Computed values

AgKNbO4Rb (I-4, no. 82)
functional: r²SCAN+D3(BJ)-ATM
volume: 19.9 Å³ per atom

Bi2Ge2In3 (C2/m, no. 12)
functional: DFT (PBEsol)
bulk modulus: 39 GPa

IO3Rb (Pmn21, no. 31)
functional: MACE-MPA-0 (machine-learned potential)
volume: 20.0 Å³ per atom
expt.: IO3Rb (Pm-3m): volume = 18.47 Å³/atom (diffraction)

AuCs2F6Li (I4/mmm, no. 139)
functional: HSE06 hybrid DFT
calculated band gap: 3.72 eV